When K2PtBr4 (space group No. 123) (under biaxial strain of +1.6% in the (001) plane) is calculated with PBE, the lowest optical phonon frequency at Γ (imaginary shown as negative) is 41.44 1/cm.

We ran AM05 on Ni2NCl (space group No. 156) and found that its near-Fermi-level density of states (DOS, window half-width ≈ 0.2 eV) is 0.803 states/eV per atom and its Fermi velocity averaged over the Fermi surface is 2.401 10⁵ m/s.

When Ti2RuCu (space group No. 123) is calculated with vdW-DF-C09, the computed electronic band gap is 0.00 eV.

We ran PBEsol on Na2NiAlF7 (space group No. 74) and found that its unit cell dimension a is 7.028 Å, its b-axis lattice constant is 10.03 Å, its c-axis length is 7.347 Å, its density is 3.393 g cm⁻³, its mean NN distance is 1.935 Å and its minimum first-shell distance around Ni is 1.971 Å. When it is measured, a = 7.07, b = 10.04, c = 7.31 Å (powder, on the paper's own axes).